| Formula | Space group | Case | Method | Remark | Result | experiment |
|---|---|---|---|---|---|---|
| MoReS4 | - | sheet | PBE | - | work function 4.46 eV | - |
| NiAs-type CrTe | P6_3/mmc | (11-20) plane strained biaxially by -2.4% | BLYP | - | calculated band gap 0.00 eV | unstrained CrTe (B8_1 (NiAs type), P63/mmc): band gap = 0 eV (metallic, no gap) |
| Pd2GeSi | C222 | - | LDA | - | density of states within about 0.2 eV of the Fermi level 0.383 states/eV per atom; mean Fermi velocity 5.457 10⁵ m/s | - |
| KInCu2O4 | Amm2 | - | revTPSS | - | density of states within about 0.2 eV of the Fermi level 0.339 states/eV per atom | - |
| CrMoC2 | R-3m | (0001) plane strained biaxially by +2% | PBE | - | calculated band gap 0.00 eV | - |
| TiWO5 | C2 | - | PBEsol | - | calculated smallest direct gap 2.272 eV | - |
| CuAlC2O6 | R-3 | (0001) plane strained biaxially by +1.5% | WC | - | energy relative to the unstrained cell 3.674 meV/atom; mean in-plane stress, positive in tension 4.303 GPa | - |
| LiMgCr3O7 | P21/m | - | PBE+U | - | largest spin moment on one atom 2.870 μB | - |
| WTiS3Se | P3m1 | - | rev-vdW-DF2 | - | lattice constant a 3.315 Å; lattice constant c 11.95 Å; density 5.942 g/cm³; mean distance to the nearest neighbour 2.443 Å | - |
| geikielite (MgTiO3) | R-3 | - | rigid-ion Morse (force field) | - | bulk modulus 165 GPa | bulk modulus = 161 GPa (single crystal, high-pressure single-crystal X-ray diffraction) |
| NiFe | Pm-3m | - | PW91 | - | density of states within about 0.2 eV of the Fermi level 1.553 states/eV per atom; mean Fermi velocity 2.507 10⁵ m/s; spin polarisation near the Fermi level -80.89 %; largest spin moment on one atom 2.808 μB | Fe0.5Ni0.5 (alloy, Fm-3m): ordered moment = 2.54 μB (single crystal, for Fe, 300 K, disordered, neutron scattering) |
| MnBi | P6_3/mmc | magnetic ordering: ferromagnetic | RPBE | doubtful: it includes the strain energy of another functional's geometry | formation energy 0.14 eV/atom | MnBi (P63/mmc): formation enthalpy = -4.7 kcal/mol (298 K) |